Calculated properties

| crystal | space group | case | functional | computed minimum direct energy gap [eV] | lab value |
|---|---|---|---|---|---|
| cubic boron nitride | - | uniaxial strain ∥ [110]: +2.4%, transverse dimensions constant | GW (G0W0@PBE) | 10.44 | BN (hexagonal (layered), P63/mmc): smallest direct gap = 6.42 eV (film, 300 K, photocurrent excitation spectroscopy) |
| Bi1 Ge2 Li1 O6 | P4/mmm | - | LDA | 1.586 | - |
| ordered Ge$_{0.25}$Si$_{0.75}$O$_{2}$ | C2 | (001) in-plane biaxial strain of +1% | HSE06@PBE | 6.799 | - |
| ordered Cd$_{0.5}$Zn$_{0.5}$S | R3m | ε_[0001] = -0.8%, uniaxial | TPSS | 1.552 | - |
| gallium aluminum nitride Ga$_{2}$AlN$_{3}$ | Cm | - | vdW-DF | 2.859 | Ga2AlN3 (alloy, P63mc): band gap = 4.09 eV (film, photoluminescence peak) |
| ordered W$_{0.75}$Mo$_{0.25}$Se$_{2}$ | Imm2 | - | PBE+D3(BJ) | 1.179 | - |
| V3GeTe5Se | Fmm2 | +4.5% shear strain between [010] and [001] | PBE0 | 1.470 | - |
| calcium zinc oxide CaZnO$_{2}$ | P$\bar{6}$m2 | - | revPBE | 1.211 | - |
| hexagonal zinc indium sulfide | P6$_{3}$mc | ε_[1$\bar{1}$00] = -2%, uniaxial | HSE06+D3(BJ)-ATM | 0.965 | unstrained ZnIn2S4 (P63mc): band gap = 2.46 eV (powder, diffuse reflectance) |
| ordered Ga$_{0.5}$Al$_{0.5}$As | Cm | - | r²SCAN | 1.419 | - |
| ordered Ge$_{0.5}$Si$_{0.5}$O$_{2}$ | Cmmm | lattice fixed to that of SnSiO$_{4}$ | LDA | 1.371 | - |
| intermetallic KMgBi | P4/nmm | - | PBE0 | 1.633 | band gap = 0.02 eV (single crystal, 5.2 K, scanning tunnelling spectroscopy) |
| Hg3 Pb2 S4 Se1 | Imm2 | - | PBE | 0.693 | - |
| YAlSe3 | Imma | - | HSE06@PBE | 1.393 | - |
| HfZrO4 | Pc | - | PBEsol | 4.088 | - |
| AlBN2 | P-6m2 | - | r2SCAN0 | 4.698 | - |
| Cd6 Se5 Te1 | R3 | ε_[0001] = +2%, uniaxial | LDA | 0.355 | - |
| WSSe | Pm | - | GW (G0W0@PBE) | 1.559 | WSSe (alloy, P63/mmc): optical gap = 1.77 eV (1 layer, micro-photoluminescence peak) |
| Bi$_{2}$O$_{2}$Se (bismuth oxyselenide) | I4/mmm | under 4.5 GPa pressure | GW (G0W0@PBE) | 2.099 | - |
| CsNbO$_{3}$ (cesium niobate) | Amm2 | - | GW (G0W0@PBEsol) | 6.384 | - |
| rocksalt sodium chloride | - | - | PBE0 | 7.079 | band gap = 8.72 eV (from Wannier series limit, n=1 and 2 lines, optical exciton series) |
| ordered In$_{0.75}$Al$_{0.25}$N | R3m | - | SCAN | 0.394 | - |
| GeTiO4 | Cmmm | on the lattice of GeSiO4 | GW (G0W0@PBE) | 3.421 | - |
| As1 Cl2 Na1 Sr2 | P$\bar{6}$m2 | - | HSE06 | 0.763 | - |